DFT results

We ran r²SCAN on PaVB4 [Pbam] and found that its total magnetic moment per atom is 0.00 Bohr magnetons per atom. When Rb₃TaSe₄ [#62] is calculated with r²SCAN+rVV10, the self-trapping energy for holes is 0.09 eV and the self-trapped hole (STH) level above E_v is 0.42 eV. We ran r²SCAN+rVV10 on Ag₈In₇NbTe₈Se₈ [#5] and found that its ρ_calc is 5.85 g/cm3, its E_compound − E_competing phases is 77 meV per atom and its crystal binding energy relative to isolated atoms is 3.25 eV per atom. In the lab, Y2MoO3(SeO3)3 (P-1) shows a volume of 13.04 Å³/atom (298 K, diffraction). When Y2MoO3(SeO3)3 [P-1] is calculated with r²SCAN, the volume is 13.2 Å3/atom. When Li₂₃AgNb₈O₃₂ [#8] is calculated with HSE06, the calculated bandgap energy is 4.19 eV. When BaAlH₅ [#33] is calculated with r²SCAN+U ΔSCF, scaled to measurement, the predicted lowest Ce³⁺ 4f → 5d excitation energy is 3.37 eV. We ran r²SCAN+rVV10, with faces that a learned potential relaxed and DFT didn't on Zr5Ge3 [P63/mcm] and found that its 5 nm particle formation energy from slabs optimized with a machine learning potential rather than DFT is -0.577 eV per atom. We ran r²SCAN on a (110)-oriented surface of Co₁₉Si₈B₄ [#5] (remark: on the Co side of (110), with the saddle 0.05 eV below the gas) and found that its activation barrier E_a for dissociative adsorption of H₂O(g) calculated with the r2SCAN functional is 0.00 eV. We ran r²SCAN on LiRu₃Al₄ [#229] and found that its ρ_calc is 6.54 g/cm3, its E_compound − E_competing phases is -2 meV per atom, its crystal binding energy relative to isolated atoms is 5.02 eV per atom and its total density of states (TDOS) at E_F is 0.26 per eV per atom. We ran r²SCAN+rVV10 on Zn₄Se₃S [#121] and found that its ρ_calc is 5.09 g/cm3, its E_compound − E_competing phases is 5 meV per atom and its crystal binding energy relative to isolated atoms is 3.10 eV per atom. We ran r²SCAN on HfTaN [#129] and found that its total magnetic moment per atom is 0.00 Bohr magnetons per atom. When a neutral Mn vacancy defect in Na₂CeMnO₄ [#119] is calculated with r²SCAN+U, the total magnetic moment difference (cell with one vacancy minus perfect cell) is 3 Bohr magnetons. We ran HSE06 on Sr₈Sb₄OF₂ [#139] and found that its calculated bandgap energy is 1.54 eV. When Ba₂Ta₅O₉ [#123] is calculated with r²SCAN, the particle elongation (Gibbs–Wulff construction) is 1, the degree of flatness of the equilibrium particle shape is 1.217, the Wulff area fraction of the main facet family is 33 %, the ⟨γ⟩_Wulff is 1.44 J/m^2, the E_form (5 nm NP) is -2.671 eV per atom and the particle sphericity from the Wulff construction is 0.90. When Cu₇In₈SnS₁₆ [#82] is calculated with r²SCANh, the volume is 22.2 Å3/atom. When Cs₂MnF₅ [#123] is calculated with r²SCAN+U, the volume is 21.7 Å3/atom. When a (210)-oriented surface of Co₂ZnSi [#225] (NSP calculation) is calculated with GGA-PBEsol, the WF is 4.47 eV. We ran HSE06+D3 on Al₄SnSb₂Te [#121] and found that its E_form is -0.14 eV per atom. When o-SiP₂ [#55] is calculated with G0W0 from r²SCAN, before the exciton, the calculated G0W0 band gap without excitonic effects is 2.10 eV. We ran r²SCAN on LuY₇Pd₄₀Sn₈ [#139] (NSP calculation) and found that its ρ_calc is 9.93 g/cm3, its crystal binding energy relative to isolated atoms is 4.70 eV per atom and its total density of states (TDOS) at E_F is 0.16 per eV per atom. When AgScTe₂ [#113] is calculated with r²SCAN+rVV10, the E_form is -0.91 eV per atom. We ran DD-r²SCANH with spin-orbit coupling on MgCdSi₂P₄ [#82] and found that its calculated bandgap energy is 2.26 eV. We ran r²SCAN+rVV10, against HSE06's band edges on a H interstitial defect in B₂CS [#160] and found that its depth of the donor charge transition level from the CBM is 1.32 eV, its acceptor level above the VBM is 1.05 eV, its depth of the defect's deepest level from the nearer band edge is 1.05 eV and its E_f(H_i⁺, E_F = E_VBM) is 0.56 eV. When a neutral La vacancy in La3AgSiSe7 [P63] is calculated with r²SCAN+rVV10, the total magnetic moment difference (cell with one vacancy minus perfect cell) is 0.00 Bohr magnetons. We ran r²SCAN (on a learned potential's structures, which DFT didn't relax again where its forces were small, with any size correction from that potential's own relaxations) on cubic double perovskite Ba₂ZnWO₆ (remark: here with no correction for the supercell's size) and found that its interstitial Cu migration barrier along the lowest-energy path is 0.495 eV. When LiY₃Zn₂ [#164] is calculated with r²SCAN, the total magnetic moment per atom is 0.00 Bohr magnetons per atom. When a (014)-oriented surface of Ti₄Ge₃Si [#11] is calculated with RPBE, the N adsorption energy (RPBE) is -0.96 eV. When NdMnIrSi₂ [#129] is calculated with r²SCAN, the ρ_calc is 8.28 g/cm3, the E_compound − E_competing phases is 78 meV per atom and the total density of states (TDOS) at E_F is 0.53 per eV per atom. When Hg₇Cd₄ [#187] is calculated with r²SCAN+rVV10, the E_form is 0.01 eV per atom. We ran r²SCAN+rVV10 on Sn₂P₂S₆ [#148] and found that its total magnetic moment per atom is 0.00 Bohr magnetons per atom. When K₂Li₂SnTe₄ [#42] is calculated with r²SCAN+rVV10, the G-modulus is 13 GPa and the modulus of elasticity in tension is 32 GPa. We ran r²SCANh on HgBe₁₅Se₈S₈ [#42] and found that its calculated E_gap with SO coupling is 3.33 eV, its ρ_calc is 3.89 g/cm3 and its E_compound − E_competing phases is 50 meV per atom.